{"formula": "Cu2Ta2W2O11Te2", "sg": "I4/mmm", "xc": "r2SCAN meta-GGA", "volume [Å³ per atom]": 17.0}
{"formula": "PbLa2S4", "sg": "I-42d", "xc": "r2SCAN+rVV10", "volume [Å³ per atom]": 24.1}
{"formula": "GaIr3", "sg": "P6_3/mmc", "xc": "r2SCAN meta-GGA", "volume [Å³ per atom]": 14.2}
{"formula": "V4Sc2AgKO14", "sg": "Pc", "xc": "HSE06 hybrid DFT", "volume [Å³ per atom]": 16.5}
{"formula": "AlMg15Ge16CSb31", "sg": "P1", "xc": "HSEsol", "volume [Å³ per atom]": 29.6}
{"formula": "Ti21N23", "sg": "P4/mmm", "xc": "DFT (PBEsol)", "volume [Å³ per atom]": 9.5}
{"formula": "Cd2YAsSe2", "sg": "P-3m1", "xc": "r2SCANh", "volume [Å³ per atom]": 27.8}
{"formula": "Cu2Pt19Ir3Si12", "sg": "P-42m", "xc": "r2SCAN meta-GGA", "volume [Å³ per atom]": 15.1}
{"formula": "AlGa11O18", "sg": "P3", "xc": "r2SCAN meta-GGA", "volume [Å³ per atom]": 9.5}
{"formula": "AlF3", "sg": "Cmcm", "xc": "r2SCAN meta-GGA", "volume [Å³ per atom]": 12.2, "expt.": "volume 12.36 Å³/atom (diffraction)"}
{"formula": "Y10Th5H4O20F6", "sg": "C2/m", "xc": "HSE06 hybrid DFT", "volume [Å³ per atom]": 13.5}
{"formula": "sodalite-type Al6Ca4O12S", "sg": "I-43m", "xc": "r2SCAN meta-GGA", "volume [Å³ per atom]": 16.0}
{"formula": "InSb3O14P2", "sg": "R-3m", "xc": "r2SCAN+rVV10", "volume [Å³ per atom]": 13.1}
{"formula": "NbNaO3", "sg": "P2_12_12_1", "xc": "HSE06+D3", "volume [Å³ per atom]": 11.4, "expt.": "NbNaO3 (Pbcm): volume 11.89 Å³/atom (diffraction)"}
{"formula": "LiMgZnAlS4", "sg": "Pc", "xc": "r2SCAN meta-GGA", "volume [Å³ per atom]": 20.4}
{"formula": "Sc2CoMgSbI4", "sg": "P3m1", "xc": "r2SCAN+rVV10", "volume [Å³ per atom]": 29.6}
{"formula": "ZnBe2Te3", "sg": "Cc", "xc": "HSE06 hybrid DFT", "volume [Å³ per atom]": 24.4}
{"formula": "TiB4O2N4", "sg": "P-1", "xc": "r2SCANh", "volume [Å³ per atom]": 10.4}
{"formula": "W8Ti2CsSi20N40", "sg": "Pm", "xc": "r2SCAN meta-GGA", "volume [Å³ per atom]": 13.3}
{"formula": "Ba26YPO26", "sg": "Fm-3m", "xc": "r2SCAN0", "volume [Å³ per atom]": 21.1}
{"formula": "Ag2SiS3", "sg": "Cmc2_1", "xc": "r2SCAN+rVV10", "volume [Å³ per atom]": 20.9}
{"formula": "Sr3PoO6", "sg": "P2_1/c", "xc": "r2SCAN meta-GGA", "volume [Å³ per atom]": 15.8}
{"formula": "Cd2SiO4", "sg": "R-3", "xc": "HSE06 hybrid DFT", "volume [Å³ per atom]": 15.4}
{"formula": "ZrNiGe", "sg": "Pnma", "xc": "r2SCAN+rVV10", "volume [Å³ per atom]": 15.4}